First-principles data

Formula, Symmetry, Theory, Electron-phonon coupling λ in r2SCAN, measured
YB2C2, P4/mbm, linear response in r²SCAN, 0.49, "electron–phonon coupling constant 0.4 (polycrystal, by McMillan's formula, McMillan formula with Tc = 1.0 K)"
Ba6IrAu, Fdd2, linear response in r²SCAN, 0.17, -
ZrTi2Nb4In, P4/mmm, linear response in r²SCAN, 0.93, -
AgCu4CdSn2Te4Se4, P-42m, linear response in r²SCAN, 0.14, -
LaNiGa2, C2/m, linear response in r²SCAN, 0.85, -
Ac3ThBi4, Pm-3m, linear response in r²SCAN, 0.19, -
ScHf3N4, R-3m, linear response in r²SCAN, 0.70, -
Ba4IrPt, R-3m, linear response in r²SCAN, 0.21, -